DFT results

[HSE06+D3] MgIn₂GeN₄ (#7): calculated Eg (direct) = 2.31 eV, calculated band-gap energy (incl. SOC) = 2.30 eV, mass density = 6.06 g/cm^3, energy relative to competing phases = 15 meV/atom
[r2SCANh] AgHg3Cd8Se12 (P1): calculated energy band gap = 0.00 eV
[r2SCAN+rVV10] BaSrAs₃ (#52): incompressibility = 42 GPa
[DFT (r2SCAN)] Ca₃Al₂TiSi₃O₁₃F₂ (#2): volume = 11.0 A^3/atom
[DFT (r2SCAN)] Fe₂Pd₃ (#63): total magnetic moment per atom = 1.51 Bohr magnetons per atom
[r2SCAN+rVV10] Ca(SH)Br (#186): mass density = 2.61 g/cm^3, energy relative to competing phases = 29 meV/atom, cohesive energy of the solid = 3.79 eV per atom
[r2SCAN+U] Na₃₂Mn₇TaO₃₂ (#1) (remark: the magnetic order is undecided): maximum local magnetic moment = 3.12 μ_B, μ_0M_s = 0.26 T, E(lowest non-FM order) − E(FM) = 1 meV per magnetic atom
[hybrid DFT (HSE06)] Li5GaGe2O8 (Cc): mass density = 3.71 g/cm^3, energy relative to competing phases = -2 meV/atom
[DFT (r2SCAN)] TaIr3Al2 (P4/mmm): formation energy from the elements = -0.96 eV per atom
[r2SCAN+rVV10] Sc4BSe3 (Cmmm): volume = 19.0 A^3/atom
[r2SCAN+rVV10] β-Co: total magnetic moment per atom = 1.84 Bohr magnetons per atom [measured: net moment 1.75 μB/atom (extrapolated to 0 K, by extrapolation from cubic alloys)]
[DFT (r2SCAN)] ScMgCo4B4 (P4/mmm): mass density = 5.86 g/cm^3, energy relative to competing phases = 21 meV/atom, cohesive energy of the solid = 5.32 eV per atom, D(EF) = 0.45 per eV per atom
[the study of a defect in HSE06 (in r2SCAN's lattice)] Sr₅Ga₆O₁₄ (#14), zirconium-for-gallium substitution: acceptor transition level of the defect above the valence band maximum (HSE06) = 4.74 eV, distance of the deepest charge transition level from the closer band edge, calculated with HSE06 = 0.08 eV, EC − ED for Zr (HSE06) = 0.08 eV
[DFT (r2SCAN)] Ba₂PdGe₃ (#69): formation energy from the elements = -0.74 eV per atom
[DFT (r2SCAN)] Cs₂SiSe₄ (#12), neutral selenium vacancy, Se-rich limit: formation enthalpy = 0.36 eV
[r2SCAN+rVV10] HfAsSe (Immm): volume = 19.9 A^3/atom
[r2SCAN+rVV10] hcp Tl (11-21) surface: surface energy γ = 0.55 J/m2 [measured: Tl (phase not stated): mean surface energy 0.562 J/m² (545 K, in vacuum or argon)]
[DFT (PBEsol)] HfZr2C2 (C2/m): volume = 15.1 A^3/atom
[r2SCAN+U] Sr2GdCu3O7 (Pmmm): mass density = 6.41 g/cm^3, energy relative to competing phases = 34 meV/atom, D(EF) = 0.18 per eV per atom
[r2SCAN+rVV10] TiSnSe3 (Pnma): formation energy from the elements = -0.96 eV per atom
[r2SCAN+rVV10] MgCd7Te8 (F-43m), (210) surface: surface energy γ = 0.58 J/m2
[r2SCAN+rVV10] Sm₁₆OsZn₇Sb₃₂ (#121): formation energy from the elements = -0.83 eV per atom
[DFT (r2SCAN)] ScIn₃Al₈Sb₁₂ (0 1 1) surface (#1): surface energy γ = 0.64 J/m2
[DFT (r2SCAN)] double perovskite La₂MgSnO₆: depth of the in-gap state of the self-trapped hole = 1.38 eV, hole self-trapping energy = 0.38 eV
[DFT (r2SCAN)] ScMo (3 3 1) surface (#227): surface energy γ = 1.47 J/m2
[r2SCAN+U] CaLaFeSnO₆ (#7): volume = 12.4 A^3/atom
[r2SCAN+U] Ni₂SiO₄ (#227): mean linear CTE at room temperature (r2SCAN+U, full QHA) = 5.9 ppm/K, fraction of the positive contribution to thermal expansion canceled by modes with negative Grüneisen parameters at room temperature (r2SCAN+U) = 0.00 % [measured: linear thermal expansion coefficient 9.7 10⁻⁶/K (single crystal, 296 to 973 K, single-crystal X-ray diffraction)]
[r2SCAN+rVV10] FeTa2S6 (C2/m): mass density = 5.56 g/cm^3, energy relative to competing phases = 65 meV/atom, cohesive energy of the solid = 5.38 eV per atom, D(EF) = 0.38 per eV per atom
[r2SCAN+rVV10] anti-Ruddlesden–Popper Ba4As2O (I4/mmm), neutral Ba vacancy, Ba-rich: formation enthalpy = 3.35 eV
[DFT (r2SCAN)] ScAu (Pm-3m): volume = 19.4 A^3/atom [measured: volume 19.14 Å³/atom (diffraction)]
[hybrid DFT (HSE06)] CsCl-type BaS: calculated energy band gap = 2.43 eV [measured: BaS (rock salt, Fm-3m): band gap 3.78 eV (indirect)]
[r2SCAN+rVV10] CuGa₅Se₈ (#5): volume = 23.3 A^3/atom